DFT results

| Formula | Symmetry | Case | Functional | Remark | Result | experimental value |
|---|---|---|---|---|---|---|
| hexagonal BaCaAs<sub>2</sub> | P-6m2, No. 187 | - | HSE06 | - | lattice constant a 4.779 Å; lattice constant c 6.370 Å; density 4.312 g/cm³; mean distance to the nearest neighbour 2.862 Å; shortest distance from As to its first shell of neighbours 2.526 Å; longest distance from As to its first shell of neighbours 2.526 Å | - |
| trigonal Rh<sub>3</sub>P<sub>3</sub>I<sub>5</sub>F | P31m, No. 157 | - | r²SCAN+D3(BJ) | - | energy of formation -0.66 eV/atom | - |
| orthorhombic In<sub>3</sub>NbO<sub>4</sub> | Imm2, No. 44 | - | PBEsol | - | volume 18.5 Å³/atom | - |
| orthorhombic La<sub>2</sub>Co<sub>4</sub>SiGe<sub>3</sub> | Amm2, No. 38 | - | PBEsol | doubtful: it relaxed to a cell whose proportions differ from the given one's by over 8% | energy of formation -0.67 eV/atom | - |
| K2ZnO2 | I4/mmm | - | DD-r²SCANH | - | calculated smallest direct gap 5.148 eV | - |
| tetragonal Ta<sub>2</sub>NbMo<sub>3</sub> | P4/mmm, No. 123 | - | LDA | - | density of states within about 0.4 eV of the Fermi level 0.722 states/eV per atom | - |
| tetragonal Mo<sub>2</sub>Ru<sub>3</sub>RhSi<sub>2</sub> | I4mm, No. 107 | - | r²SCAN+SOC | - | calculated band gap 0.00 eV | - |
| VO2At | Cmcm | - | HSE06+D3(BJ) | - | calculated band gap 0.00 eV | - |
| tetragonal RhPd<sub>3</sub> | I4/mmm, No. 139 | - | r²SCAN+rVV10 | - | density of states within about 0.2 eV of the Fermi level 1.934 states/eV per atom; mean Fermi velocity 2.535 10⁵ m/s; largest spin moment on one atom 0.000 μB | - |
| monoclinic SrPb<sub>2</sub>Br<sub>5</sub>Cl | Cm, No. 8 | - | PET-OMat-S (machine-learned potential) | - | volume 36.6 Å³/atom | - |
| cubic ZnCd<sub>3</sub>O<sub>4</sub> | Pm-3m, No. 221 | - | PBEsol | - | volume 12.2 Å³/atom | - |
| tetragonal Cd<sub>2</sub>GeSiP<sub>4</sub> | I-4, No. 82 | - | r²SCAN+SOC | - | volume 21.8 Å³/atom | - |
| tetragonal NbCu<sub>3</sub> | P4/nmm, No. 129 | - | r2SCAN | - | volume 13.2 Å³/atom | - |
| PF5 | P63/mmc | at 0.5 GPa | TASK | - | calculated band gap 10.74 eV | - |
| RbBaHgBi | F-43m | on the lattice of KBaHgBi | WC | - | calculated smallest direct gap 0.953 eV | - |
| rhombohedral Nb<sub>2</sub>CuC | R-3m, No. 166 | on the lattice of Nb2AuC | optB88-vdW | - | density of states within about 0.2 eV of the Fermi level 0.637 states/eV per atom; mean Fermi velocity 3.676 10⁵ m/s | - |
| tetragonal CsCuPo | P4/nmm, No. 129 | - | r2SCAN | - | volume 34.7 Å³/atom | - |
| Sn3PbGe4Si4 | P1 | - | r2SCAN | - | mean distance from Pb to its 4 nearest neighbours 2.725 Å | - |
| rhombohedral sodium bismuth sulfide | R-3m, No. 166 | on the lattice of NaDyS2 | PBEsol | - | lowest optical phonon at the zone centre (negative if imaginary) 104.8 cm⁻¹ | - |
| Ba2SrSnO | P4/mmm | - | LC-ωPBE | - | volume 30.6 Å³/atom | - |
| rhombohedral Sr<sub>2</sub>Al<sub>3</sub>Ge | R-3m, No. 166 | on the lattice of Sr2Al3Sn | PBEsol | - | resistivity times mean free path, ρλ (along c) 14.78 10⁻¹⁶ Ω m² | - |
| orthorhombic Al<sub>2</sub>Te<sub>5</sub> | Cmc2<sub>1</sub>, No. 36 | - | r²SCANh+SOC | - | calculated band gap 1.59 eV | - |
| 27R-SiC | R3m | +3% uniaxial strain along [1-100] | r2SCAN | - | volume 10.6 Å³/atom | unstrained SiC (27-layer polytype, R3m): volume = 10.34 Å³/atom (diffraction) |
| YRh2PtB | P4/mmm | - | AM05 | without LO-TO splitting | top optical phonon 603 cm-1 | - |